HSE06 predicts that a neutral native Ba interstitial in ordered BaGa1.5Al0.5 [Fmmm, No. 69] (24-site supercell, all Δμ = 0 relative to the elemental phases) (remark: doubtful: it includes the strain energy of another functional's geometry) has a formation enthalpy of 1.82 eV.

r2SCAN predicts that Al incorporated on the Ge sublattice (site 3 of 3) in Sr2PtCu3Ge4 [C222, No. 21] (1-in-12 replacement) has a unit-cell edge length a of 6.070 Å, a lattice parameter b of 6.129 Å, a length of lattice vector c of 10.15 Å, a mean dopant-site bond length (CN = 5) of 2.546 Å and a relative change in volume per atom of 0.441 %.

r2SCAN predicts that Pb3SnS4(010) surface [C2/m, No. 12] (4.1 Å thick film) has a nearest-neighbor distance averaged over all atoms of 2.670 Å, a separation of the film's two opposite outermost atomic planes of 2.189 Å and a shortest interatomic contact of 2.603 Å.

PBEsol gives the (110) surface of Y4RuNi3 [P4/mmm] (11.8 Å film) a near-Fermi-level density of states (DOS, window half-width ≈ 0.2 eV) of 0.714 states/eV per atom.

HSE06 gives AgS2 [Pa-3, No. 205] a near-Fermi-level density of states (DOS, window half-width ≈ 0.4 eV) of 0.397 states/eV per atom.

HSE12 predicts that Zr substituting for Ti in CrTi2Ge2 [P4/mbm] (1 in 12) has a near-Fermi-level density of states (DOS, window half-width ≈ 0.4 eV) of 0.268 states/eV per atom.

GLLB-SC predicts that Ba2PbF6 [Immm, No. 71] has a hole effective mass (harmonic mean over directions) of 3.027 m_e.

r2SCAN+D3(BJ) predicts that YInO3 [P6_3cm, No. 185] has a formation energy from the elements of -2.91 eV atom⁻¹.

AK13 predicts that a neutral vacant As site in In3AlP3As [Pmm2, No. 25] (32-site supercell) (remark: doubtful) has a calculated widest gap in the density of states around E_F of 0.549 eV.

PBEsol gives a neutral native H interstitial in K3TeH [Pm-3m, No. 221] (40-site supercell, all Δμ = 0 relative to the elemental phases) (remark: doubtful) a formation enthalpy of 1.55 eV.

SG4 predicts that BiInS3 [Pnma, No. 62] has a calculated minimum vertical band gap of 1.764 eV. Experimentally, BiInS3 (Pnma) has a band gap of 1.3 eV (film, 500 nm, optical absorption).

GAM gives a (001) thin film of NiPt (thickness ≈ 8 Å) (remark: doubtful) a WF of 5.06 eV.

r2SCAN predicts that Zn incorporated on the Hg sublattice (next to 2 Se and 2 Te) in Hg3SeTe2 [Imm2, No. 44] (1-in-15 replacement) has a calculated HOMO-LUMO energy gap ΔE_HL of 0.000 eV.

LAK gives MgCdHg2S4 [P-4m2, No. 115] (remark: doubtful: it includes the strain energy of another functional's geometry) an E_mix (ref. MgCd3S4 and MgHg3S4, both P-4m2) of 1.583 meV/atom.

r2SCAN predicts that SrMgZnGe2(100) surface [I-4m2, No. 119] (4.4 Å thick film) has a WF of 2.93 eV.

BEEF-vdW predicts that a neutral vacant Ni site (site 1 of 4) in Zr2CoNi9 [P4/mmm, No. 123] (48-site supercell, all Δμ = 0 relative to the elemental phases) (remark: doubtful: it includes the strain energy of another functional's geometry) has a formation enthalpy of 1.47 eV.